beta-Ga2O3 (space group C2/m), (100)-plane biaxial strain: -1.2%
functional: PET-OMat-S (machine-learned potential)
average volume per atom: 10.9 Å3/atom
measured: unstrained Ga2O3 (C2/m): volume 10.44 Å³/atom (273 K, diffraction)

Cs2P2S5O (space group Imm2)
functional: PBEsol+D3(BJ)
computed energy gap: 2.22 eV